Computed values

YCoAl2 (Cmcm), +1% uniaxial strain along [100]
functional: r²SCAN
remark: without LO-TO splitting
top zone-centre optical mode: 358 cm⁻¹

P4Te3 (R-3m)
functional: r²SCAN
remark: doubtful: it relaxed to a cell whose proportions differ from the given one's by over 8%; without LO-TO splitting
top zone-centre optical mode: 320 cm⁻¹

TaTiWMo (#99)
functional: HSE
remark: without LO-TO splitting
top zone-centre optical mode: 280 cm⁻¹

Nb₄N₅ (#87)
functional: PET-MAD-S 1.6 (machine-learned potential)
remark: without LO-TO splitting
top zone-centre optical mode: 598 cm⁻¹

PbSe2 (I4/mcm), -1.5% uniaxial strain along [100]
functional: GFN1-xTB (tight binding)
remark: without LO-TO splitting
top zone-centre optical mode: 302 cm⁻¹

In2Br4ICl (Cm), on the lattice of Sc2Br4ICl
functional: r2SCAN+D3(BJ)
remark: without LO-TO splitting
top zone-centre optical mode: 242 cm⁻¹

NiAuPb₂ (#164), (101̄0)-plane biaxial strain: -3.6%, cell clamped out of plane
functional: PET-MAD-S 1.6 (machine-learned potential)
remark: without LO-TO splitting
top zone-centre optical mode: 249 cm⁻¹

niobium arsenide (NbAs) (#109)
functional: DFT-LDA
remark: without LO-TO splitting
top zone-centre optical mode: 276 cm⁻¹
experiment: highest zone-centre phonon = 268.2 cm⁻¹ (non-centrosymmetric body-centred tetragonal (NbAs type), single crystal, 300 K, polarized micro-Raman)

SrZnB₂O₅ (#5)
functional: SevenNet-0+D3(BJ) (machine-learned potential)
remark: without LO-TO splitting
top zone-centre optical mode: 1317 cm⁻¹

BFCl₂ (#63), pressurized to 6 GPa
functional: rVV10
remark: without LO-TO splitting
top zone-centre optical mode: 1203 cm⁻¹

chromium disilicide (CrSi₂) (#70), (001) biaxial strain, ε = +1%
functional: GGA-PBEsol
remark: without LO-TO splitting
top zone-centre optical mode: 505 cm⁻¹
experiment: CrSi2 (P6222): highest zone-centre phonon = 456 cm⁻¹ (the highest Raman-active mode, at 295 K, by Raman spectroscopy, on a single crystal)

CsCl₂ (#12), at the lattice parameters of CsBr₂
functional: PBE0
remark: without LO-TO splitting
top zone-centre optical mode: 470 cm⁻¹

In4AlP4Sb (Imm2), +1.5% uniaxial strain along [010]
functional: GGA-PBEsol
remark: without LO-TO splitting
top zone-centre optical mode: 382 cm⁻¹

Ta₄NiCo (#97)
functional: HSE
remark: without LO-TO splitting
top zone-centre optical mode: 339 cm⁻¹

BaSrO₄ (#65)
functional: GGA-PBEsol
remark: without LO-TO splitting
top zone-centre optical mode: 931 cm⁻¹

CdRhNiPb (F-43m)
functional: r²SCAN
remark: without LO-TO splitting
top zone-centre optical mode: 160 cm⁻¹

AgSnF₆ (#2), (001) biaxial strain, ε = -1.5%
functional: PET-OMAD-S (machine-learned potential)
remark: without LO-TO splitting
top zone-centre optical mode: 579 cm⁻¹

Sr₄Au₄As₃P (#44), (001) biaxial strain, ε = -1.5%
functional: r²SCAN
remark: without LO-TO splitting
top zone-centre optical mode: 305 cm⁻¹

Na2InPb (F-43m)
functional: PET-OMAD-S (machine-learned potential)
remark: without LO-TO splitting
top zone-centre optical mode: 149 cm⁻¹

MgZnO₂ (#59)
functional: GGA-PBEsol
remark: without LO-TO splitting
top zone-centre optical mode: 527 cm⁻¹

w-indium(III) nitride
functional: DFT-LDA
remark: without LO-TO splitting
top zone-centre optical mode: 578 cm⁻¹
experiment: InN (F-43m): highest zone-centre phonon = 457 cm⁻¹ (film, Raman scattering)

B19 MoIr, -2% strain applied along the [001] axis
functional: HSE
remark: without LO-TO splitting
top zone-centre optical mode: 241 cm⁻¹

In₃GaAlN₅ (#160)
functional: PET-OMat-S (machine-learned potential)
remark: without LO-TO splitting
top zone-centre optical mode: 737 cm⁻¹

Ta₂Pd (#129)
functional: EAM (force field)
remark: without LO-TO splitting
top zone-centre optical mode: 158 cm⁻¹